Calculations on the magnesium tin oxide MgSn₃O₄ (Pmm2) with r2SCAN+rVV10 (remark: doubtful: it includes the strain energy of another functional's geometry) yield a formation energy of -1.74 eV/atom. Calculations on a neutral tin antisite on the silicon site (site 1 of 5) in Ge₅Si₅Sn₂ (P1) (simulation box of 36 atoms) with PBEsol yield a mean outward shift of the defect site's first shell of neighbours of 0.177 Å and a largest shift of a host atom of 0.191 Å. With PBEsol, we obtain for ordered Hf₀.₅Zr₀.₅As₂ (Pmn2₁) a lattice constant a of 3.661 Å, a lattice constant b of 6.757 Å, a lattice constant c of 8.962 Å, a density of 8.530 g/cm³, a mean distance to the nearest neighbour of 2.700 Å and a shortest distance between two atoms of 2.572 Å. With GFN1-xTB (tight binding), we obtain for a chromium-on-molybdenum substitution (site 3 of 3) in ordered W₀.₂₅Mo₀.₇₅S₂ (Pmm2) (1 out of 6) (remark: doubtful: it relaxed to a cell whose proportions differ from the given one's by over 8%) a theoretical widest gap near the Fermi level of 0.676 eV and a theoretical gap between filled and empty levels of 0.676 eV. Calculations on FeSTe (0 1 0) (Pmn2₁) (4.9 Å thick film) with PBE (remark: doubtful) yield a mean distance to the nearest neighbour of 2.197 Å, a distance between the film's outermost nuclei of 6.091 Å and a shortest distance between two atoms of 2.103 Å. With PBE, we obtain for the copper tantalum oxide CuTaO₃ (Cmcm) a theoretical widest gap near the Fermi level of 1.607 eV and a theoretical gap between filled and empty levels of 1.607 eV. Experimentally, CuTaO3 (R-3c) has a band gap of 2.23 eV (powder, diffuse reflectance). Calculations on AsLi₂O₆Sb (R3) with PBEsol yield a volume of 10.5 Å³/atom. With PBEsol, we obtain for a carbon-on-nitrogen substitution in BN (F4̄3m) (1 out of 27) a substitution energy of 4.69 eV. With PBEsol, we obtain for the neutral tantalum vacancy in sodium tantalum sulfide Na₃TaS₄ (P4̄3m) (simulation box of 32 atoms) a net spin moment of the cell of 5 μB and a largest spin moment on one atom of 0.705 μB. With LDA, we obtain for the (010) surface of Ag2CuSn (P21/m) (9.1 Å film) (remark: doubtful: it includes the strain energy of another functional's geometry) a surface energy of 0.95 J/m2. Calculations on the neutral potassium vacancy in potassium antimonide KSb₂ (Fd3̄m) (24-atom cell, K-rich growth conditions) with r2SCAN+rVV10 (remark: doubtful: it includes the strain energy of another functional's geometry) yield a formation energy of 2.25 eV. With PET-OMat-S (machine-learned potential), we obtain for K3BrI2 (P-3m1) a formation energy of -1.68 eV/atom. With PBEsol, we obtain for MgCd3SnSiO8 (R3m) a density of 6.183 g/cm³, a mean distance to the nearest neighbour of 1.921 Å, a lattice constant a of 6.153 Å, a lattice constant c of 15.64 Å, a mean distance from Mg to its 6 nearest neighbours of 2.170 Å and a mean distance from Cd to its 6 nearest neighbours of 2.290 Å. Calculations on SSeTe₂Zn₄ (0 1 0) (Cm) (6.3 Å thick film) with PBE yield a theoretical band gap of 1.91 eV. With r2SCAN, we obtain for AlAsPSc (1 0 0) (Pmn2₁) (6.1 Å thick film) a theoretical smallest direct gap of 1.124 eV. With r2SCAN, we obtain for a neutral Li vacancy (11-fold site) in Li3Bi (P63/mmc) (24-atom cell, Li-rich) (remark: doubtful: it includes the strain energy of another functional's geometry) a formation energy of 1.53 eV. Calculations on the (0 1 0) facet of Hf-Ta compound HfTa₃ (Cmmm) (9.5 Å thick film) with LDA yield a density of states within about 0.2 eV of the Fermi level of 1.552 states/eV per atom. With r2SCAN+D3(BJ), we obtain for a freestanding sheet of GaInSSe (P3m1) (4-layer-thick film) (remark: doubtful) an ionization potential of 6.32 eV. Calculations on a freestanding sheet of P-Cu₂S₄W (3-layer-thick film) with PET-OMAD-S+D3(BJ) (machine-learned potential) yield a cleavage energy of 0.59 J/m2. With PBE, we obtain for the neutral hafnium vacancy in chromium titanium hafnium nitride CrTiHfN₃ (Imm2) (simulation box of 30 atoms) a density of states within about 0.4 eV of the Fermi level of 0.284 states/eV per atom, a spin polarisation near the Fermi level of -11.99 %, a net spin moment of the cell of 10.53 μB and a largest spin moment on one atom of 2.172 μB. With PET-OMAD-S+D3(BJ) (machine-learned potential), we obtain for the lithium bismuth antimonide Li₉Bi₂Sb (Immm) a transverse speed of sound in a polycrystal of 2.249 km/s and an elastic Debye temperature of 291.2 K. With rev-vdW-DF2, we obtain for VCrO2Cl2 (Pmm2) a lattice constant a of 3.255 Å, a lattice constant b of 3.810 Å, a lattice constant c of 7.725 Å, a density of 3.567 g/cm³, a mean distance to the nearest neighbour of 2.088 Å and a mean spacing of the layers of 7.725 Å. Calculations on the (1 0 0) facet of lead bromide PbBr₂ (P4₂/mnm) (14.1 Å thick film) with HSE06@PBE (remark: doubtful: the step to a band edge, which was taken from another method's bands, may not hold here) yield an ionization potential of 7.06 eV. With PBE, we obtain for the neutral tungsten vacancy in a sheet of tungsten selenide WSe₂ (simulation box of 36 atoms) a work function of 4.85 eV. Calculations on a neutral Hf vacancy in AlB2-type HfB2 (P6/mmm) (24-atom cell, B-rich) with SCAN (remark: doubtful: it includes the strain energy of another functional's geometry) yield a formation energy of 2.39 eV. With WC, we obtain for the (0001) facet of Li-Ga compound Li₃Ga₂ (R3̄m) (13.8 Å thick film) a density of states within about 0.2 eV of the Fermi level of 0.387 states/eV per atom. With LDA+U, we obtain for pseudobrookite-type MgO₅Ti₂ (0 0 1) (15.0 Å thick film) (remark: doubtful: it includes the strain energy of another functional's geometry) a surface energy of 1.74 J/m2. Calculations on the (112̄0) facet of aluminum nitride AlN (7.8 Å thick film) with PET-OMAD-S (machine-learned potential) yield a surface energy of 2.36 J/m2. Calculations on In2PN (P-4m2) with r2SCAN yield a bulk modulus of 94 GPa. Calculations on an indium-on-mercury substitution (next to 3 Se and 1 Te) in ordered HgSe₀.₅Te₀.₅ (R3m) (1 out of 14) with PBEsol yield a lattice constant a of 4.487 Å, a lattice constant c of 22.02 Å, a mean distance from the doped site to its 4 nearest neighbours of 2.709 Å and a change in volume per atom of 0.673 %. With PBEsol, we obtain for the tungsten phosphide WP (P6̄m2) a formation energy of -0.48 eV/atom. With LDA, we obtain for the Co-Ni-Al compound CoNiAl₂ (P4/mmm) a density of states within about 0.2 eV of the Fermi level of 0.546 states/eV per atom and a mean Fermi velocity of 3.960 10⁵ m/s.